Ag2RbKO4 in Amm2, #38, at a pressure of 2.5 GPa | HSE06+BSE | binding energy of the lowest direct exciton 1.915 eV
CoLaAs in I41md, #109, in the unit cell of LaRhAs | GGA-PBEsol | lowest optical phonon at the zone centre (negative if imaginary) 60.05 cm⁻¹
Ca4TeSe3 in R-3m, #166 | optB88-vdW | hole mass (harmonic mean over directions) 0.431 m_e
Pd4Se7S in P3m1 | rVV10 | bulk modulus 62 GPa
MnFe2Ge3 in Cmmm | r²SCAN | net moment 1.07 μB per atom
orthorhombic SiS2, -3% [100] uniaxial strain | HSE06+D3 | calculated smallest direct gap 4.528 eV
GaInSe2I2 in Cm, #8, (010) plane strained biaxially by -0.75% | PET-OMat-S+D3(BJ) (machine-learned potential) (remark: without LO-TO splitting) | top optical phonon 250 cm⁻¹
BeCsAs in P-6m2, #187 | WC (remark: without LO-TO splitting) | top optical phonon 521 cm⁻¹
AlCoRu in Cmcm, #63, (001) plane strained biaxially by -1.6% | r²SCAN | longest distance from Co to its first shell of neighbours 2.980 Å | strain normal to the (001) plane 1.033 %
tetradymite-type Hf2PTe2 in R-3m, #166 | rVV10 | density of states within about 0.2 eV of the Fermi level 0.356 states/eV per atom | shear modulus (Hill average) 27.35 GPa | Young's modulus (Hill average) 68.31 GPa | elastic constant C11 121.3 GPa | elastic constant C12 33.08 GPa | elastic constant C13 19.88 GPa
Sc2ZnSeS3 in Cm, #8 | HISS | calculated band gap 3.59 eV
TiWC in Pmn21 | r²SCAN | volume 12.5 Å³ per atom
B2Cl3I3 in Pm | rVV10 | lowest optical phonon at the zone centre (negative if imaginary) 24.17 cm⁻¹
AuKC2 in P42/mmc, #131 | HSE06+BSE | binding energy of the lowest direct exciton 0.757 eV
ZnPb3Se4 in I-42m, #121 | r²SCAN | density 5.964 g/cm³ | mean distance to the nearest neighbour 2.663 Å | lattice constant a 6.572 Å | lattice constant c 12.93 Å | mean distance from the Pb site to its 4 nearest neighbours 2.965 Å
AlIn2Sc2N5 in R-3m, #166 | r²SCAN | mean electron mass 0.49 electron masses
AlPt2Y in R-3m, #166 | r²SCAN | energy of formation -1.21 eV per atom
CuSiO3 in Pmma, #51, (001) plane strained biaxially by -1% | r2SCAN+D3(BJ) (remark: not the ground state) | lattice constant a 8.513 Å | lattice constant b 2.801 Å | lattice constant c 4.682 Å | density 4.154 g/cm³ | mean distance to the nearest neighbour 1.681 Å | shortest distance from O to its first shell of neighbours 1.615 Å [experimental value: CuSiO3 (orthorhombic, CuGeO3 type, Pmma): a = 8.774, b = 2.833, c = 4.636 Å (powder, standard setting, X-ray diffraction, on the paper's own axes)]
Ga6As5Sb in Pmm2, #25 | GGA-PBEsol | elastic Debye temperature 313.4 K
AgCuGa2SeSTe2 in P1 | optB88-vdW+U | hole mass (harmonic mean over directions) 0.174 m_e
SnPd2Au in P4/mmm, #123 | N12 (remark: doubtful: it relaxed to a cell whose proportions differ from the given one's by over 8%) | resistivity times mean free path, ρλ (in the basal plane) 10.52 10⁻¹⁶ Ω m² | resistivity times mean free path, ρλ (along c) 12.68 10⁻¹⁶ Ω m²
KICl2 in P63/mmc, #194 | r²SCAN (remark: without LO-TO splitting) | top optical phonon 281 cm⁻¹
RhLiTe2 in R-3m, #166 | SCAN | calculated band gap 0.18 eV
AgNi2Co in R-3m, #166 | GGA-PBEsol (remark: without LO-TO splitting) | top optical phonon 287 cm⁻¹